LuTiSi (P4/nmm): theory against experiment

Lattice constant c. Calculations give 7.373 Å with DFT (r2SCAN) and 7.4 Å with DFT (PBE). In the lab it is 7.391 Å (powder X-ray diffraction) and 7.379 Å (powder X-ray diffraction).

Lattice constant a. Calculations give 3.971 Å with DFT (r2SCAN) and 3.98 Å with DFT (PBE). Experiment gives 3.974 Å (powder X-ray diffraction).